Computed values

| Crystal | Space group | Case | Functional | Enthalpy of formation [eV/atom] | lab value |
|---|---|---|---|---|---|
| tetragonal ScGaO | No. 139 | - | r2SCAN | -2.14 | - |
| Ca3SnO4 | C2/m | - | r2SCAN | -2.73 | - |
| FeVO3 | P21/c | - | r²SCAN+U | -2.07 | - |
| Ti6Mo2Ge | R-3 | - | r2SCAN | -0.16 | - |
| orthorhombic Ca₃CoO₄ | No. 47 | - | r2SCAN | -2.67 | - |
| Bi | Im-3m | no spin | r²SCAN+rVV10 | 0.19 | - |
| monoclinic BaSrZrO₄ | No. 12 | - | r2SCAN | -3.38 | - |
| rhombohedral CuHfTaTe₅ | No. 160 | - | r²SCAN+rVV10 | -0.46 | - |
| cubic Cu₃AlO₆ | No. 206 | - | r2SCAN | -1.19 | - |
| monoclinic ordered ScSn₀.₅Si₀.₅Se₃ | No. 15 | - | r²SCAN+rVV10 | -1.22 | - |
| In2SnO2 | P-3 | - | r²SCAN+rVV10 | -1.19 | - |
| rhombohedral HfTa₂W₄ | No. 166 | - | r2SCAN | -0.03 | - |
| orthorhombic Cs₂SrHgBi₂ | No. 26 | - | r2SCAN | -0.64 | - |
| trigonal ZnWN₂ | No. 156 | - | r2SCAN | -0.41 | - |
| Mo2CoNiPt3 | C2/m | no spin | r2SCAN | -0.16 | - |
| hexagonal Sc₃Ge | No. 194 | - | r2SCAN | -0.47 | - |
| orthorhombic Al₂SiO₅ | No. 55 | - | r2SCAN | -3.01 | Al2SiO5 (sillimanite, Pnma): formation enthalpy -619.8 kcal/mol (298 K) |
| orthorhombic ZnSiO₃ | No. 69 | - | r2SCAN | -2.31 | ZnSiO3 (phase not stated): formation enthalpy -306.95 kcal/mol (298 K) |
| hexagonal LaGaAl | No. 194 | - | r2SCAN | -0.69 | - |
| AlOF | Pmn21 | - | r2SCAN | -3.47 | - |
| rhombohedral ZnInPTe | No. 160 | - | r²SCAN+rVV10 | -0.44 | - |
| monoclinic Rb₂VI₄Cl₂ | No. 12 | - | r²SCAN+U+rVV10 | -1.25 | - |
| triclinic Bi₂WTe₅ | No. 2 | - | r²SCAN+rVV10 | -0.16 | - |
| HgCd3Te4 | I-42m | - | r²SCAN+rVV10 | -0.43 | - |
| BAsO3Se | P31 | - | r²SCAN+rVV10 | -1.56 | - |
| CuInO(AsO4) | P21/c | - | r²SCAN+rVV10 | -1.40 | - |
| TaNb3Mn8Sn4 | Pm-3m | - | r2SCAN | -0.10 | - |
| monoclinic La₂PtO₅ | No. 15 | - | r2SCAN | -2.55 | - |
| CaCl2 | Fm-3m | - | r2SCAN | -2.69 | CaCl2 (Pnnm): formation enthalpy -795.7 kJ/mol, or -2.749 eV/atom (298 K, experimental value from the JANAF tables) |
| tetragonal TaGa₇ | No. 123 | NM calculation | r2SCAN | -0.02 | - |
| orthorhombic Mn₃Ga₃C | No. 57 | - | PBEsol | -0.06 | - |
| orthorhombic AlTiTaO₆ | No. 18 | - | r2SCAN | -3.25 | - |